Calculated properties

formula & space group & experimental value & functional & volume [Å³ per atom] \\
\hline
orthorhombic AlPd$_2$ & Pnma, #62 & - & HSE06 & 14.3 \\
ThOTe & P4/nmm & volume 21.47 Å³/atom (diffraction) & vdW-DF-cx & 21.2 \\
stibnite Sb$_2$S$_3$ & Pnma, #62 & volume 24.16 Å³/atom (diffraction) & r2SCANh & 25.9 \\
PbHfO3 & Pbam & volume 13.97 Å³/atom (diffraction) & rVV10 & 14.5 \\
sursassite (Mn$_2$Al$_3$Si$_3$O$_{14}$H$_3$) & - & volume 9.33 Å³/atom (diffraction) & LDA & 8.7 \\
filled skutterudite Fe$_4$LaSb$_{12}$ & - & - & optB86b-vdW & 22.4 \\
tetragonal PbLi$_2$GeS$_4$ & I-42m, #121 & - & RPBE & 22.4 \\
LaNiC2 & Amm2 & - & optB88-vdW & 14.0 \\
α-NaVO3 & C2/c & NaVO3 (Cc): volume 13.74 Å³/atom (diffraction) & BLYP & 15.3 \\
dreyerite (VBiO$_4$) & - & volume 14.63 Å³/atom (diffraction) & HSE06+D3 & 13.9 \\
C1b NiMnSb & - & volume 17.16 Å³/atom (diffraction) & r2SCAN & 17.0 \\
orthorhombic CdTbCsSe$_3$ & Cmcm, #63 & volume 31.23 Å³/atom (153 K, diffraction) & AM05 & 31.7 \\
Pb7Bi4Se13 & C2/m & volume 28.80 Å³/atom (300 K, diffraction) & rVV10 & 30.7 \\
Cs3As & P63cm & volume 46.77 Å³/atom (293 K, diffraction) & LDA & 41.7 \\
orthorhombic LiBH$_4$ & Pnma, #62 & - & r2SCAN+D4 & 8.4 \\
AlCr$_2$C MAX phase & P6$_3$/mmc, #194 & - & SCAN & 11.2 \\
marcasite-type FeSe$_2$ & - & volume 16.61 Å³/atom (diffraction) & revPBE+D3 & 15.9 \\
half-Heusler SnPdHf & - & volume 20.83 Å³/atom (diffraction) & rVV10 & 21.9 \\
ilmenite BiNaO$_3$ & - & volume 14.30 Å³/atom (diffraction) & HSE06+D3 & 13.7 \\
Heusler Co2FeGe & Fm-3m & - & r2SCAN & 11.6 \\
MnP-type PtGe & Pnma, #62 & volume 16.14 Å³/atom (diffraction) & SCAN & 16.0 \\
monoclinic AlI$_3$ & P2$_1$/c, #14 & volume 41.17 Å³/atom (diffraction) & r2SCAN-L & 44.3 \\
monoclinic Pt$_3$Nb & P2$_1$/m, #11 & volume 15.35 Å³/atom (diffraction) & LAK & 16.2 \\
cubic Os$_2$KO$_6$ & Fd-3m, #227 & volume 14.25 Å³/atom (diffraction) & r2SCAN & 14.3 \\